First-principles data

DFT (r2SCAN) run on monoclinic Bi3InS6 (P21/m, monoclinic) finished: electronic permittivity by r2SCAN = 10.73
DFT (r2SCAN) run on double perovskite NaLaMgTeO6 finished: electronic permittivity by r2SCAN = 3.59
DFT (r2SCAN) run on orthorhombic CaSiAsP (I212121, orthorhombic) finished: electronic permittivity by r2SCAN = 9.01
DFT (r2SCAN) run on tetragonal MgCdSe2 (P-4m2, tetragonal) finished: electronic permittivity by r2SCAN = 5.18
DFT (r2SCAN) run on monoclinic ZrMo2O8 (zirconium molybdate) (C2/m, monoclinic) finished: electronic permittivity by r2SCAN = 4.23
DFT (r2SCAN) run on rhombohedral Ca3TeO6 (calcium orthotellurate) (R-3, rhombohedral) finished: electronic permittivity by r2SCAN = 3.22
DFT (r2SCAN) run on rhombohedral LuBi3O6 (R-3, rhombohedral) finished: electronic permittivity by r2SCAN = 4.98
DFT (r2SCAN) run on orthorhombic CdZn2Te3 (Imm2, orthorhombic) finished: electronic permittivity by r2SCAN = 7.76
DFT (r2SCAN) run on orthorhombic KAsO3 (potassium metaarsenate) (P212121, orthorhombic) finished: electronic permittivity by r2SCAN = 2.44
DFT (r2SCAN) run on hexagonal KCd(CO3)F (P-6c2, hexagonal) finished: electronic permittivity by r2SCAN = 2.54
DFT (r2SCAN) run on In3AsSe3 (Cm) finished: electronic permittivity by r2SCAN = 7.97
DFT (r2SCAN) run on rhombohedral PtSe2 (platinum diselenide) (R-3m, rhombohedral) finished: electronic permittivity by r2SCAN = 14.42
DFT (r2SCAN) run on β-NaFeO2-type zinc germanium nitride finished: electronic permittivity by r2SCAN = 5.50
DFT (r2SCAN) run on wolframite indium tantalate finished: electronic permittivity by r2SCAN = 4.49
DFT (r2SCAN) run on trigonal Mg2Ga2S5 (P-3m1, trigonal) finished: electronic permittivity by r2SCAN = 5.16
DFT (r2SCAN) run on tetragonal KNa3Li12Si4O16 (I4/m, tetragonal) finished: electronic permittivity by r2SCAN = 2.53
DFT (r2SCAN) run on cubic HgCd3Se4 (P-43m, cubic) finished: electronic permittivity by r2SCAN = 7.88
DFT (r2SCAN) run on rhombohedral Sr6P3N (R-3c, rhombohedral) finished: electronic permittivity by r2SCAN = 7.35
DFT (r2SCAN) run on monoclinic Bi4Te5S (Cm, monoclinic) finished: electronic permittivity by r2SCAN = 22.24
DFT (r2SCAN) run on TiGeO4 (Cmmm) finished: electronic permittivity by r2SCAN = 5.37
DFT (r2SCAN) run on monoclinic ScIn3S6 (Pm, monoclinic) finished: electronic permittivity by r2SCAN = 6.20
DFT (r2SCAN) run on orthorhombic Zn2SnGeN4 (Pmn21, orthorhombic) finished: electronic permittivity by r2SCAN = 6.28
DFT (r2SCAN) run on monoclinic SiTeS (P21/c, monoclinic) finished: electronic permittivity by r2SCAN = 5.71
DFT (r2SCAN) run on trigonal NaCaLuF6 (P3, trigonal) finished: electronic permittivity by r2SCAN = 2.31
DFT (r2SCAN) run on wurtzite BeSe (P63mc) finished: electronic permittivity by r2SCAN = 5.57 [measured: BeSe (F-43m): electronic permittivity = 6.1]
DFT (r2SCAN) run on monoclinic YTa(AsO4)2(SO4) (Cc, monoclinic) finished: electronic permittivity by r2SCAN = 2.86
DFT (r2SCAN) run on Mg2CdZnSe4 (I-42m) finished: electronic permittivity by r2SCAN = 5.21
DFT (r2SCAN) run on Y3GaS6 (Cmc21) finished: electronic permittivity by r2SCAN = 5.94
DFT (r2SCAN) run on chalcopyrite magnesium silicon arsenide (I-42d, tetragonal) finished: electronic permittivity by r2SCAN = 8.69
DFT (r2SCAN) run on monoclinic Al2Te3 (aluminium telluride) (Cc, monoclinic) finished: electronic permittivity by r2SCAN = 6.96
DFT (r2SCAN) run on rhombohedral Ba2PI (R-3m, rhombohedral) finished: electronic permittivity by r2SCAN = 5.20
DFT (r2SCAN) run on monoclinic Sr3Al2As4 (C2/c, monoclinic) finished: electronic permittivity by r2SCAN = 7.98